monoclinic Al₂Ga₃N₃As₂ (space group C2) | DFT-HSE06 | calculated E_g: 2.03 eV
tetragonal MnAg₃Se₄ (space group I4̄2m), (100) surface plane, film thickness 14.6 Å | DFT-r2SCAN | calculated E_g: 0.00 eV
ScLuS3 (space group Pnma) | HSE12s | calculated E_g: 2.73 eV
hexagonal ordered YTe₀.₅S₀.₅ (space group P6₃/mmc), (112̄0) surface plane, film thickness 4.0 Å | DFT-HSE06 | calculated E_g: 0.00 eV
tetragonal SrIrBN (space group P4/nmm), (100) surface plane, film thickness 9.4 Å | HSE12 | calculated E_g: 0.00 eV
tetragonal Rb₂NbO₃F (space group I4mm), (100) surface plane, film thickness 8.0 Å | DFT (LDA) | calculated E_g: 3.20 eV
tetragonal MgTl₂SiTe₄ (space group I4̄2m) | HISS | calculated E_g: 1.25 eV
tetragonal CaCo₂As₂ (space group P4/nmm), (100) surface plane, film thickness 8.1 Å | DFT-r2SCAN | calculated E_g: 0.00 eV
AlB2-type ScZn₂, (112̄0) surface plane, film thickness 6.4 Å | DFT-HSE06 | calculated E_g: 0.00 eV
rhombohedral CdIn₄Sb₄S (space group R3m), (112̄0) surface plane, film thickness 6.8 Å | DFT-HSE06 | calculated E_g: 0.95 eV
Sc6FeSe2 (space group P-62m), (10-10) surface, 12.7 Å film | HISS | calculated E_g: 0.00 eV
tetragonal ThRuSi₃ (space group I4mm), (100) surface plane, film thickness 4.2 Å | DFT-PBEsol | calculated E_g: 0.00 eV
tetragonal Co₂PtNiAl₂ (space group P4mm) | PBEsol+DMFT | calculated E_g: 0.00 eV
tetragonal GeTe (space group P4/m), (100) surface plane, film thickness 11.1 Å | DFT-HSE06 | calculated E_g: 0.70 eV [experiment: bulk GeTe (R3m): optical gap = 0.8 eV (crystalline, approximate absorption edge, probably Burstein-shifted above the true gap)]
Pb4SnS4Se (space group Cm), (010) surface, 6.3 Å film | DFT-HSE06 | calculated E_g: 0.83 eV
tetragonal Nb₅Se₄ (space group I4/m), (001) surface plane, film thickness 6.8 Å | DFT-r2SCAN | calculated E_g: 0.00 eV [experiment: bulk Nb5Se4 (I4/m): band gap = 0 eV (a metal, no gap)]